Simulation summary

LDA gives B1 yttrium(III) nitride a calculated band gap of 0.00 eV. In experiments on it, the band gap is 1.5 eV.
SevenNet-0 (machine-learned potential) predicts that calcium copper silicide (CaCuSi) (No. 189) has a C44 of 38.81 GPa, a Hill-averaged Poisson ratio of 0.328, an aggregate compressional wave velocity VP of 5.413 km/s, an aggregate shear-wave velocity VS of 2.738 km/s and a Debye temperature from elastic wave velocities of 344.2 K.
BKS (force field) gives SiO₂ (silicon(IV) oxide) (No. 180) (uniaxially strained by +4.5% along [11̄00]) an energy difference ΔE with respect to the unstrained lattice of 11.94 meV/atom and a uniaxial tensile stress (negative in compression) of 6.400 GPa.
r²SCAN gives ZrSi₂CGe₂ (No. 44) a V/N of 19.3 Å³/atom.
LDA predicts that ordered Cd₀.₆Zn₀.₄S₀.₆Se₀.₄ (No. 160) (uniaxially strained by -3% along [11̄00]) has a harmonic average of the effective mass of holes over crystal directions of 0.243 m₀.
r2SCAN+D3(BJ) gives zinc indium scandium oxide (Zn₃InScO₆) (No. 160) a harmonic average of the effective mass of holes over crystal directions of 1.134 m₀.
optB88-vdW gives HfTa4C5 (C2/m) a N(E) within ~0.2 eV of EF of 0.275 states/eV per atom.
SevenNet-0 (machine-learned potential) predicts that scandium aluminum oxide (Sc₃AlO₆) (No. 146) has a C44 of 88.83 GPa, a Hill-averaged Poisson ratio of 0.298, an aggregate compressional wave velocity VP of 8.723 km/s, an aggregate shear-wave velocity VS of 4.679 km/s and a Debye temperature from elastic wave velocities of 697.8 K.
HSE06@PBE predicts that ordered Sn₀.₅Ge₀.₂₅Si₀.₂₅O₂ (No. 35) ((001) biaxial strain, ε = +1%) has a calculated band gap of 2.86 eV.
PET-OMAD-S+D3(BJ) (machine-learned potential) predicts that Hf2Zr2SnS10 (P-3m1) has a formation energy per atom of -1.48 eV/atom.
GGA-PBEsol gives ordered Hf₀.₂₅Zr₀.₂₅Ti₀.₅O₂ (No. 25) a V/N of 9.9 Å³/atom.
LDA predicts that MnTe (manganese monotelluride) (No. 194) (uniaxially strained by +2% along [112̄0]) (remark: not the ground state) has a calculated band gap of 0.00 eV. In the lab, MnTe (P63/mmc) shows a band gap of 1.3 eV (roughly, an indirect gap, at liquid-helium temperature, on a bulk sample).